We ran r²SCAN on the (102) facet of Ti2OsIr2Ge2 in I-42d and found that its surface energy is 1.99 J/m².
We ran r²SCAN+rVV10 on the (001) facet of CsAlWSi2N5 in P1 and found that its surface energy is 0.10 J/m².
We ran HSE06 with spin-orbit coupling on HgZn4TeSe4 in Imm2 and found that its computed band gap is 1.02 eV.
We ran r²SCAN on Sm2LuAu3Sb4 in I-42d and found that its formation energy is -0.92 eV per atom.
We ran G0W0@r²SCAN (with r²SCAN's spin-orbit coupling added) on Sn2SiSe4 in P2_12_12_1 and found that its computed least direct gap by G0W0 with spin-orbit coupling is 2.22 eV and its computed excess of the least direct gap over the band gap by G0W0 with spin-orbit coupling is 0.07 eV.
When the (100) facet of BaH2S4 in P2_1 is calculated with HSE06, as a correction to r²SCAN+rVV10, the ionisation energy by HSE06 at the most stable face is 5.02 eV and the electron affinity by HSE06 is 2.28 eV.
We ran r²SCAN on Al2O3 in C2/c and found that its volume is 9.3 Å³ per atom. Experiment gives Al2O3 (R-3c) a volume of 8.48 Å³/atom (diffraction).
We ran r²SCANh on RaCa7W8O32 in P-4 and found that its density is 6.37 g/cm³ and its energy above competing phases is 22 meV/atom.
When the (0001) facet of Ti4Au2SiC2 in R3m is calculated with RPBE, the adsorption energy of O by RPBE is 2.55 eV.
We ran G0W0@r²SCAN on CsYCdSe3 in Cmcm and found that its computed excess of the least direct gap over the band gap by G0W0, before the exciton is 0.00 eV.
When Cs2Ba4CuZn4Ge4Si25 in P1 is calculated with r²SCAN, the computed band gap is 0.00 eV.
When the (001) surface of Zr4O5N2 in C2/m is calculated with GGA-PBEsol, the surface energy is 0.61 J/m².
When Nb2S in P4/nmm is calculated with GGA-PBEsol, the shear modulus is 67 GPa and the Young's modulus is 169 GPa.
We ran r²SCAN+rVV10 on a neutral missing Zn atom (v_Zn) in Rb2CdZnH2Te2 in P2_1/m (in the zinc-rich limit) and found that its formation energy is 0.49 eV.
When CsSc2Se3 in P-3m1 is calculated with r²SCAN, the shear modulus is 32 GPa and the Young's modulus is 81 GPa.
We ran r²SCAN on CeZnZr3N6 in Cmc2_1 and found that its density is 6.66 g/cm³, its energy above competing phases is 19 meV/atom and its cohesive energy is 6.17 eV/atom.
We ran r²SCAN+rVV10 on K3Na3Bi7Te14 in R-3 and found that its formation energy is -0.60 eV per atom.
We ran r²SCAN on the (100) surface of Ac3S4 in I-43d and found that its surface energy is 0.68 J/m².
We ran r²SCAN on CsRb3 in P6_3/mmc (remark: the magnetic order is undecided) and found that its largest atomic moment is 0.09 μB, its magnetisation is 0.01 T and its size of the spin polarisation at Fermi level is 22 %.
When Sr2B2N3I in P21 is calculated with r²SCAN+rVV10, the net magnetic moment is 0.00 μB per atom.
We ran r²SCAN on VMn3Co4 in Im-3m and found that its formation energy is -0.21 eV per atom.
We ran r²SCAN+rVV10 on a neutral missing Se atom (v_Se) in Ra3SnSi3Se in C2/m and found that its change of the net moment by a vacancy is 0.00 μB.
We ran r²SCAN on the (011) surface of SrCo2O4 in Pnma (no spin) and found that its ionization potential is 3.53 eV.
We ran r²SCAN+rVV10 on the (01-15) facet of Na2ScSbSe4 in R-3m and found that its surface energy is 0.43 J/m².